PBEsol gives TaIr2Co (Amm2, orthorhombic) a volume per atom of 14 Å^3/atom. r2SCAN predicts that LaTiAl2O6 (P4/mmm, tetragonal) (at the lattice parameters of LaYAl2O6) has a magnetization M of 0.1 μ_B/atom. HSE06+D3(BJ) gives TaMo3S7Se (Cm, monoclinic) (remark: doubtful: it includes the strain energy of another functional's geometry) a heat of formation of -1.1 eV atom⁻¹. PBEsol gives LiSeO4 (P-1, triclinic) an elastic Debye temperature θ_D of 337.8 K. PET-OMat-S (machine-learned potential) gives ordered BeSn0.5Si0.5P0.5As1.5 (P1, triclinic) a G_Hill of 48.40 GPa, an E_VRH of 117.8 GPa, a Poisson's ratio (Voigt–Reuss–Hill average) of 0.217, a longitudinal wave velocity of the polycrystalline aggregate of 5.587 km s⁻¹, a speed of sound (shear waves, polycrystal) of 3.357 km s⁻¹ and an elastic Debye temperature θ_D of 405.1 K. HSE06 predicts that sodium carbodiimide (C2/m, monoclinic) ((001) biaxial strain, ε = +1%) (remark: doubtful: the differences between the cells may be largely numerical noise or rounding) has a calculated E_g (direct) of 4.434 eV. r2SCAN gives In6CN2 (C2/m, monoclinic) an elastic Debye temperature θ_D of 288.2 K. PET-OMAD-S (machine-learned potential) gives LaRu4Sb12 (Im-3, cubic) (uniaxial strain ∥ [001]: +1.5%) a volume per atom of 24 Å^3/atom. HSE06 gives Sc4Co2NiZn (R-3m, rhombohedral) a single-crystal elastic constant C33 of 195.4 GPa, a single-crystal elastic constant C44 of 50.18 GPa, a Poisson's ratio (Voigt–Reuss–Hill average) of 0.295, a longitudinal wave velocity of the polycrystalline aggregate of 5.776 km s⁻¹, a speed of sound (shear waves, polycrystal) of 3.115 km s⁻¹ and an elastic Debye temperature θ_D of 411.2 K. r2SCAN gives AuMnZrS4 (Imma, orthorhombic) a heat of formation of -1.1 eV atom⁻¹. HSE06 predicts that Mg3CrN4 (C2/m, monoclinic) has a ⟨d⟩ from the Cr site to its 4 NNs of 1.728 Å. SevenNet-0 (machine-learned potential) gives InNi5 (P-62m, hexagonal) a G_Hill of 50.53 GPa, an E_VRH of 136.4 GPa, a single-crystal elastic constant C11 of 193.5 GPa, a single-crystal elastic constant C12 of 111.6 GPa, a single-crystal elastic constant C13 of 123.7 GPa and a single-crystal elastic constant C33 of 287.2 GPa. SevenNet-0 (machine-learned potential) gives TiRuAs2O8 (Amm2, orthorhombic) (remark: without LO-TO splitting) a highest-frequency Γ mode without LO–TO splitting of 846 cm⁻¹. SevenNet-l3i5 (machine-learned potential) gives Y2CoNi (P4/mmm, tetragonal) a G_Hill of 19.86 GPa, an E_VRH of 55.32 GPa, a single-crystal elastic constant C11 of 140.1 GPa, a single-crystal elastic constant C12 of 58.74 GPa, a single-crystal elastic constant C13 of 59.08 GPa and a single-crystal elastic constant C33 of 139.7 GPa. In the lab, unstrained CuCNS (Pbca) shows a volume of 16.53 Å³/atom (diffraction). PBEsol gives beta-CuCNS (R3m, rhombohedral) (uniaxial strain ∥ [11-20]: +1.6%) a volume per atom of 17 Å^3/atom. PET-OMat-S (machine-learned potential) predicts that ordered Rb2Zr0.5Ti0.5Bi2 (I222, orthorhombic) has a volume per atom of 45 Å^3/atom.